Simulation summary

Crystal, Symmetry, System, experiment, Method, Remark, Result
CdSnSSe, -, "isolated sheet, in-plane ε_xx = ε_yy = +0.8%", -, DFT (LDA), without LO-TO splitting, highest phonon wavenumber at q = 0 (without LO–TO splitting) 255 1/cm
Fe2Pt3Pd3, P-4m2, -, -, DFT-r2SCAN, -, net magnetization 1.18 μ_B/atom
Ge2As2Te5, P-3m1, +1.5% axial strain along [11-20] at fixed cross-section, -, rev-vdW-DF2, -, mean nearest-neighbour distance 2.916 angstrom; shortest As nearest-neighbour distance 2.854 angstrom; longest As–X distance (X = first-shell neighbor) 3.044 angstrom
Nb2Zr3HfN6, P3m1, (0001)-plane biaxial strain: -1%, -, DFT-PBEsol, -, out-of-plane strain normal to (0001) 0.887 %
AuNi3In2, P-6m2, -, -, DFT-r2SCAN, doubtful, density of states N(E) averaged over approximately E_F ± 0.2 eV 0.502 states/eV per atom
PtMn3, P-4m2, (001)-plane biaxial strain: -0.75%, -, DFT-PBEsol, -, net magnetization 0.00 μ_B/atom
NbTaSb2, Imm2, -, -, PET-MAD-S 1.6 (machine-learned potential), -, min. optical phonon freq. at Γ (imag. as negative) 101.8 1/cm
NbCrS4, P-6m2, 4 GPa, -, rVV10, doubtful, min. optical phonon freq. at Γ (imag. as negative) 35.72 1/cm
MnGe2, I4/mcm, -, -, CHGNet 0.3.0 (machine-learned potential), -, atomic volume 14.5 Å3/atom
VO2 (vanadium(IV) oxide), Fm-3m, 6 GPa, VO2 (P21/c) at ambient pressure: volume 9.79 Å³/atom (diffraction), DFT-PBEsol, -, atomic volume 8.5 Å3/atom
orthorhombic NiGe, Pnma, "+2% biaxial strain in the (001) plane, other dimensions held", -, DFT-PBE, doubtful, strain energy per atom 10.27 meV per atom
Sb4Se3SI4, Pm, "+2% uniaxial strain along [100], other dimensions held", -, PBE+D3(BJ), -, harmonic mean of the directional hole effective masses 1.061 mₑ; strain energy per atom 1.110 meV per atom; longitudinal stress in uniaxial tension (+) or compression (−) 0.608 GPa